First-principles data

Task: estimate the r2SCAN+rVV10 result for RbP4N7 (No. 62).
Answer: V/N 11.9 Å3/atom

Q: What does r²SCAN give for Re2WC (No. 156)?
A: The V/N is 12.7 Å3/atom.

Q: What does r²SCAN give for orthorhombic Ca2Si?
A: The V/N is 27.6 Å3/atom.

Q: What does r2SCAN+D4 give for AlGaTe2 (No. 186)?
A: The V/N is 31.0 Å3/atom.

Task: estimate the r²SCAN result for Mg2RhH5 (P4/nmm).
Answer: V/N 8.9 Å3/atom

Task: estimate the r2SCAN+rVV10 result for TaSCl (No. 160).
Answer: V/N 19.1 Å3/atom

Task: estimate the r2SCAN+rVV10 result for NbS2 (P-6m2).
Answer: V/N 21.4 Å3/atom

Q: What does PBE give for Bi2CaLi4 (No. 166)?
A: The V/N is 23.4 Å3/atom.

Task: estimate the r²SCAN result for In3Zr2Sc3 (No. 193).
Answer: V/N 23.8 Å3/atom

Q: What does r²SCAN give for Au4In3Sn5 (P-43m)?
A: The V/N is 24.7 Å3/atom.

Q: What does r2SCAN+rVV10 give for CrP2 (No. 58) (no spin)?
A: The V/N is 13.8 Å3/atom.

Task: estimate the r²SCAN result for Zr5HgSe4 (No. 160).
Answer: V/N 20.7 Å3/atom

Task: estimate the PBE result for LiMnCrF6 (P2/c).
Answer: V/N 14.7 Å3/atom

Task: estimate the r²SCAN result for MoBe4C3 (R-3m).
Answer: V/N 7.6 Å3/atom

Q: What does r²SCAN give for SnPd2AgSe4 (No. 166)?
A: The V/N is 20.5 Å3/atom.

In the lab, Ga6Fe6Sc (Immm) shows a volume of 13.99 Å³/atom (diffraction).
Q: What does r²SCAN give for Ga6Fe6Sc (No. 191)?
A: The V/N is 13.9 Å3/atom.

Task: estimate the PBE result for InRhY (No. 62).
Answer: V/N 21.5 Å3/atom

Q: What does r²SCAN give for PtPbTe (No. 198)?
A: The V/N is 24.7 Å3/atom.

In the lab, VMgO3 (Cmmm) shows a volume of 13.88 Å³/atom (diffraction).
Task: estimate the r²SCAN result for VMgO3 (No. 161).
Answer: V/N 9.8 Å3/atom

Q: What does r²SCAN give for FeMn2LiO4 (No. 31)?
A: The V/N is 11.9 Å3/atom.

Q: What does r²SCAN give for PbYb2Cl6 (P21/m)?
A: The V/N is 28.7 Å3/atom.

Q: What does r²SCAN give for Hf2GeN4 (Fd-3m)?
A: The V/N is 12.2 Å3/atom.

Task: estimate the r2SCAN+rVV10 result for Tl3CsBr4 (No. 166).
Answer: V/N 32.9 Å3/atom

Q: What does r²SCAN give for Os2Lu (No. 194) (no spin)?
A: The V/N is 17.3 Å3/atom.

Q: What does r2SCAN+U give for Ti4Fe3CaO12 (No. 204)?
A: The V/N is 10.5 Å3/atom.

Task: estimate the HSE06 result for PtNa2S2 (No. 36).
Answer: V/N 20.2 Å3/atom

Q: What does r²SCAN give for SrScO4B (No. 62)?
A: The V/N is 12.5 Å3/atom.

Task: estimate the HSEsol result for Pd3Rb2S4 (No. 180).
Answer: V/N 24.3 Å3/atom

Q: What does r²SCAN give for AlIrTiMg (No. 216)?
A: The V/N is 15.0 Å3/atom.

Measurements on InNaTe2 (I4/mcm) find a volume of 31.53 Å³/atom (diffraction).
Task: estimate the HSE06 result for InNaTe2 (No. 140).
Answer: V/N 31.6 Å3/atom

When HgBa2 (I4/mmm) is measured, the volume is 44.66 Å³/atom (diffraction).
Q: What does r²SCAN give for HgBa2 (No. 139)?
A: The V/N is 45.7 Å3/atom.

Q: What does r²SCAN give for Bi2NiMn2 (No. 186)?
A: The V/N is 21.1 Å3/atom.